Simulation summary

We ran r2SCAN meta-GGA on Ag2W2O7 (space group P-1) and found that its V/N is 14 Å^3/atom. Experiment gives it a volume of 13.88 Å³/atom (diffraction). We ran r²SCAN+U on MnTiF6 (space group Fm-3m) and found that its V/N is 16 Å^3/atom. When Ca₂V₃O₈ (space group P6₃, hexagonal) is calculated with r²SCAN+U, the V/N is 12 Å^3/atom. We ran r²SCAN+rVV10 on samarium ditelluride (SmTe₂) (space group P4/nmm, tetragonal) and found that its V/N is 30 Å^3/atom. When CaGd₂O₄ (space group Fd-3m, cubic) is calculated with r2SCAN meta-GGA, the V/N is 16 Å^3/atom. When NdB2C2 (space group P4/mbm) is calculated with r2SCAN meta-GGA, the V/N is 11 Å^3/atom. In the lab, it shows a volume of 10.91 Å³/atom (diffraction). When CuO (space group P42/mmc) is calculated with r2SCAN meta-GGA, the V/N is 11 Å^3/atom. As measured, CuO (C2/c) has a volume of 10.13 Å³/atom (diffraction). We ran r2SCAN meta-GGA on Sc2O (space group I41/amd) and found that its V/N is 16 Å^3/atom. We ran r²SCAN+rVV10 on Ga₂Se₅ (space group I4/m, tetragonal) and found that its V/N is 24 Å^3/atom. When BaSrZr₂O₆ (space group Cmmm, orthorhombic) is calculated with r2SCAN meta-GGA, the V/N is 14 Å^3/atom. When V2MoO8 (space group Cm) is calculated with r²SCAN+rVV10, the V/N is 13 Å^3/atom. Experimentally, V2MoO8 (Cmm2) has a volume of 13.18 Å³/atom (diffraction). When Ba₃LaRhO₆ (space group R-3c, rhombohedral) is calculated with r2SCAN meta-GGA, the V/N is 17 Å^3/atom. We ran r²SCAN+rVV10 on Ba₆TeSe₃S₂ (space group C2/m, monoclinic) and found that its V/N is 36 Å^3/atom. We ran r2SCAN meta-GGA on tantalum monoxide (TaO) (space group Pm-3m, cubic) and found that its V/N is 12 Å^3/atom. Experimentally, TaO (Fm-3m) has a volume of 10.81 Å³/atom (diffraction). When high-temperature monoclinic bismuth phosphate is calculated with r2SCAN meta-GGA, the V/N is 14 Å^3/atom. In experiments on BiPO4 (P21/m), the volume is 13.44 Å³/atom (diffraction). When Nb₃O₇F (space group Cm, monoclinic) is calculated with r2SCAN meta-GGA, the V/N is 12 Å^3/atom.